## Y₂ZnRuO₆ (space group P2₁/m, No. 11)
r2SCAN results
largest site-resolved magnetic moment: 1.10 μ_B
net magnetization: 0.00 T
energy advantage of parallel spin alignment over the best alternative arrangement: -3 meV per magnetic atom

## LiMn₂N₃ (space group Cmc2₁, No. 36)
r2SCAN results
largest site-resolved magnetic moment: 2.55 μ_B
net magnetization: 0.00 T
abs(P(EF)): 0.00 %
energy advantage of parallel spin alignment over the best alternative arrangement: -12 meV per magnetic atom

## TiFeCoSi (space group F-43m, No. 216)
r2SCAN results
net magnetic moment μ: 0.00 μB/atom
lab value: saturation moment per atom = 0.3108 μB (magnetometry)

## Cs₈In₆Si₇O₂₆ (space group P1, No. 1)
r2SCANh results
formation energy: -2.35 eV per atom

## YScTe₃ (space group Cmcm, No. 63)
r2SCAN+rVV10 results
mean atomic volume: 29.3 Å³ per atom

## BeGeW₂Te₆ (space group P2₁, No. 4)
r2SCAN+rVV10 results
net magnetic moment μ: 0.00 μB/atom

## Au₂VSb (space group Pmmn, No. 59)
r2SCAN+rVV10 results
net magnetic moment μ: 0.00 μB/atom

## Bi2Tc2O7 (space group I-42d)
r2SCAN results
net magnetic moment μ: 0.00 μB/atom

## AuGa₃O₆ (space group Pmna, No. 53)
r2SCAN results
mean atomic volume: 11.8 Å³ per atom

## ZrNb2O7 (space group C2/c)
r2SCAN+rVV10 results
mean atomic volume: 12.2 Å³ per atom

## Li(CF4)3(PF6) (space group R3)
r2SCAN+rVV10 results
formation energy: -2.32 eV per atom

## ZnSn₂Sb₂ (space group I4₁/amd, No. 141), start: HSE06
G0W0 from HSE06 with spin-orbit coupling results
G₀W₀ margin of the topological class: 0.18 eV
signed inversion gap at the G0W0 level (negative when bands are inverted): -0.26 eV

## Ba2LaTaO6 (space group Fm-3m)
r2SCAN results
mean atomic volume: 16.4 Å³ per atom

## CuAuSe2 (space group C2/m)
r2SCAN+rVV10 results
calculated energy band gap: 0.00 eV

## B₄O₅S (space group P1, No. 1)
r2SCAN+rVV10 results
bulk elastic modulus: 25 GPa

## La₂Cu₂Tc₃O₁₀ (space group P2₁/c, No. 14), (100) face
r2SCAN+U results
surface energy σ: 0.58 J m⁻²